{"formula": "TlBiSe2", "sg": "R-3m", "xc": "GGA-PBEsol", "cell volume per atom [Å³/atom]": 28.6}
{"formula": "orthorhombic ordered In0.5Al0.5Sb", "sg": "Pmn21, orthorhombic", "xc": "GGA-PBE", "cell volume per atom [Å³/atom]": 33.3}
{"formula": "orthorhombic Pb2ZrGeO6", "sg": "Amm2, orthorhombic", "xc": "GGA-PBEsol", "lowest q = 0 optical phonon frequency ν_opt (minus sign if imaginary) [cm^-1]": 48.04, "mean high-frequency relative permittivity": 5.964, "directionally averaged long-wavelength refractive index": 2.442}
{"formula": "wurtzite gallium(III) arsenide", "sg": "P63mc, hexagonal", "case": "(0001) in-plane biaxial strain of +1.5%, no out-of-plane cell relaxation", "xc": "GGA-PBE", "calculated minimum direct band gap [eV]": 0.214, "experimental value": "unstrained GaAs (F-43m): band gap 1.4 eV (300 K)"}
{"formula": "rhombohedral Ca3NiRhO6", "sg": "R-3c, rhombohedral", "xc": "PBE+U", "formation energy [eV/atom]": -2.38}
{"formula": "monoclinic ordered InP0.5As0.25Sb0.25", "sg": "Cm, monoclinic", "xc": "r2SCAN+rVV10", "remark": "doubtful: it includes the strain energy of another functional's geometry", "formation energy [eV/atom]": -0.27}
{"formula": "trigonal CdCuCoF6", "sg": "P-31c, trigonal", "xc": "PBE+U", "formation energy [eV/atom]": -2.19}
{"formula": "tetragonal PbSi2Ge3", "sg": "I-4m2, tetragonal", "xc": "LDA", "formation energy [eV/atom]": 0.17}
{"formula": "PrTiO3", "sg": "R-3c", "xc": "GGA-PBE", "cell volume per atom [Å³/atom]": 12.2}
{"formula": "rhombohedral Zn3InScO6", "sg": "R3m, rhombohedral", "xc": "mBJ", "conduction-band effective mass [m_0]": 0.39}
{"formula": "hexagonal ZnCo6P4", "sg": "P-6m2, hexagonal", "xc": "LDA", "remark": "doubtful: it includes the strain energy of another functional's geometry", "formation energy [eV/atom]": -0.64}
{"formula": "trigonal ordered Sn0.25Ge0.5625Si0.1875", "sg": "P3m1, trigonal", "case": "under uniaxial strain of +3% in the [0001] direction", "xc": "PW91", "cell volume per atom [Å³/atom]": 26.8}
{"formula": "trigonal Si3Ge2Sn", "sg": "P3m1, trigonal", "case": "under uniaxial strain of +0.75% in the [1-100] direction", "xc": "GGA-PBEsol", "average Poisson strain [%]": -0.184}
{"formula": "monoclinic FeZnPBr", "sg": "Pm, monoclinic", "xc": "r²SCAN", "density of states within about 0.4 eV of the Fermi energy [states/eV per atom]": 0.401, "largest local spin magnetic moment μ_spin [Bohr magnetons]": 3.050}
{"formula": "HgAl2Se4", "sg": "Fd-3m", "xc": "HSE06@PBE", "calculated minimum direct band gap [eV]": 1.266}
{"formula": "rhombohedral ScAlO3 (scandium aluminate)", "sg": "R32, rhombohedral", "case": "P = 2 GPa", "xc": "GGA-PBEsol", "cell volume per atom [Å³/atom]": 10.0, "experimental value": "ScAlO3 (Pnma) at ambient pressure: volume 9.30 Å³/atom (293 K, diffraction)"}